monoclinic AgPd2Ba2 (space group C2/m) was studied in r2SCAN+rVV10, where its V/N equals 26.2 Å3/atom.
Within PET-MAD-S 1.6 (machine-learned potential), BaMgHg2Al2 (space group P-3m1) is found to have a V/N of 24.9 Å3/atom.
Within DFT-PBEsol, CaLaNi2Si4 (space group Amm2) (at 4 GPa) is found to have a V/N of 16.4 Å3/atom.
orthorhombic In3VO4Cl4 (space group Fmm2) was studied in BEEF-vdW, where its V/N equals 20.3 Å3/atom.
Within hybrid DFT (HSE06), InSn (space group Fddd) is found to have a V/N of 27.0 Å3/atom.
orthorhombic Au5Ni (space group Cmmm) was studied in HISS, where its V/N equals 16.4 Å3/atom.
BeS (space group P42/mnm) was studied in hybrid DFT (HSE06), where its V/N equals 15.0 Å3/atom.
monoclinic AlCuTe2 (space group Pm) (P = 0.5 GPa) was studied in DFT (LDA), where its V/N equals 24.0 Å3/atom.
rhombohedral SnSe (space group R-3m) was studied in BEEF-vdW (remark: doubtful: it relaxed to a cell whose proportions differ from the given one's by over 8%), where its V/N equals 33.2 Å3/atom. When SnSe (Fm-3m) is measured, the volume is 27.27 Å³/atom (diffraction).
Ti5VC3N3 (space group P3m1) was studied in AM05, where its V/N equals 9.4 Å3/atom.
Within MACE-MPA-0+D3(BJ) (machine-learned potential), monoclinic Hg2Cd2Se3S (space group C2) is found to have a V/N of 28.4 Å3/atom.
Within DFT (LDA), cubic CuIrSc2 (space group Fm-3m) is found to have a V/N of 15.8 Å3/atom.
Within PBEsol+D3(BJ), tetragonal SnIn2ZnSb4 (space group I-42m) is found to have a V/N of 31.7 Å3/atom.
Within DFT-PBEsol, orthorhombic GaAlBaSe4 (space group Ama2) (uniaxial [001] strain of +1.5%) is found to have a V/N of 28.2 Å3/atom.
Within SevenNet-0 (machine-learned potential), monoclinic AuAg2Na3F6 (space group C2/m) (biaxially strained by +1.6% in the (001) plane) is found to have a V/N of 16.8 Å3/atom.
hexagonal Ag3Cu2La (space group P6/mmm) was studied in OFR2, where its V/N equals 18.5 Å3/atom.